Calculated properties

When ScInZr₄N₆ (space group C2/m) is calculated with DFT (PBEsol), the calculated band gap is 0.00 eV.

We ran hybrid DFT (HSE06) on ordered MgZr₀.₅Ti₀.₅ (space group P4mm) and found that its calculated band gap is 0.00 eV.

When ordered In₀.₄Al₀.₆As (space group I4̄m2) is calculated with r2SCAN0, the calculated band gap is 2.63 eV.

In experiments on ScN (Fm-3m), the band gap is 0.9 eV. When ScN (space group R3m) is calculated with DFT (LDA), the calculated band gap is 2.52 eV.

When ordered Cd₀.₂₅Hg₀.₇₅S (space group P4̄3m) is calculated with DFT (r2SCAN), the calculated band gap is 0.20 eV.

When B5N4P (space group I-4) (+2.4% uniaxial strain along [001], other dimensions held) is calculated with SOGGA11-X, the calculated band gap is 6.07 eV.

As measured, unstrained SnO2 (P42/mnm) has a band gap of 3.6 eV (300 K, optical). We ran DFT (LDA) on rutile SnO₂ (space group P4₂/mnm) (-3.6% equibiaxial strain in (100)) and found that its calculated band gap is 1.86 eV.

We ran DFT (PBEsol) on NbZn₂Si (space group P4/mmm) and found that its calculated band gap is 0.00 eV.

We ran hybrid DFT (HSE06) on Mg3PtAu2 (space group P4/mmm) and found that its calculated band gap is 0.00 eV.

We ran DFT (PBEsol) on Sc₃GaAl₂N₆ (space group P3m1) and found that its calculated band gap is 3.06 eV.

When CdTe (phase not stated) is measured, the band gap is 1.5 eV (bulk crystal). We ran hybrid DFT (HSE06) on cinnabar-type CdTe (space group P3₁21) and found that its calculated band gap is 0.87 eV.

When Hf₃TiRh₄P₄ (space group P4̄3m) (keeping the Hf₃TiRh₄As₄ lattice) is calculated with DD-r2SCANH, the calculated band gap is 1.43 eV.

We ran hybrid DFT (HSE06) on Sc₂O (space group P6₃mc) and found that its calculated band gap is 0.00 eV.

When Mg₂Ga₂S₃Te₂ (space group P3̄m1) is calculated with HSE06+D3, the calculated band gap is 2.11 eV.

We ran hybrid DFT (HSE06) on MgZnCdSnSe₄ (space group I4̄) and found that its calculated band gap is 1.68 eV.

When Sr₂AgAuO₄ (space group C2/m) (+1% equibiaxial strain in (100)) is calculated with TASK, the calculated band gap is 1.22 eV.

We ran revTPSS on InAl₂SbAs₂ (space group Cm) and found that its calculated band gap is 0.98 eV.

We ran hybrid DFT (HSE06) on FrFeF₆ (space group R3̄) (keeping the FrOsF₆ lattice) and found that its calculated band gap is 4.16 eV.

When NaPt₂Se₃ (space group R3̄m) is calculated with evGW0@r2SCAN, the calculated band gap is 1.56 eV.

We ran DFT (LDA) on RbKAuSb (space group P2₁/m) (keeping the RbKAuAs lattice) and found that its calculated band gap is 0.80 eV.

We ran hybrid DFT (HSE06) on PtNi₃Se₆ (space group R3) and found that its calculated band gap is 0.00 eV.

We ran hybrid DFT (HSE06) on Ni₂GaSb (space group P6̄m2) (keeping the Ni₂SnSb lattice) and found that its calculated band gap is 0.00 eV.

When RhGaS (space group Pmn2₁) (-2% strain applied along the [010] axis) is calculated with hybrid DFT (HSE06), the calculated band gap is 0.73 eV.

We ran hybrid DFT (HSE06) on Ta₂V₂W₃ (space group R3̄m) and found that its calculated band gap is 0.00 eV.